Calculated properties

Crystal & Symmetry & System & Method & Remark & Result & experiment \\
\hline
L10 FeNi & P4/mmm, no. 123 & [001] axis strained by +1.6%, remaining dimensions unchanged & PBEsol & - & magnetic moment 1.58 Bohr magnetons per atom & unstrained Fe0.5Ni0.5 (alloy, Fm-3m): saturation moment per atom = 1.65 μB (magnetisation) \\
ReSSe & R3m, no. 160 & - & PBE+D3(BJ) & - & lattice parameter a 3.131 angstrom; c 18.92 angstrom; density 9.220 g/cm3; mean nearest-neighbor separation 2.435 angstrom & - \\
Tl3NbSe4 & I-43m & - & HSE06 & - & theoretical bandgap 2.87 eV & - \\
MoW₃Se₇Te & P3m1, no. 156 & - & GFN1-xTB (tight binding) & - & mean atomic volume 19.1 Å³/atom & - \\
TiHfPb₂O₆ & Pmm2, no. 25 & - & PBE & doubtful & hole effective mass m_h* harmonically averaged over directions 0.560 m₀ & - \\
InH₂F & P4/mmm, no. 123 & +1.5% uniaxial deformation along [001] & r2SCAN & - & mean lateral strain ε_lat -0.149 % & - \\
Ge2SbGaTe5 & P3m1 & +1.5% biaxial strain in the (0001) plane & rev-vdW-DF2 & - & strain component in the direction normal to (0001) -1.764 % & - \\
P & Cmce, no. 64 & under biaxial strain of +0.8% in the (010) plane & PBE+D3(BJ) & without LO-TO splitting & highest-frequency Γ mode without LO–TO splitting 455 cm^-1 & unstrained P (orthorhombic A17 black phosphorus, Cmce): highest zone-centre phonon = 467 cm⁻¹ (Raman) \\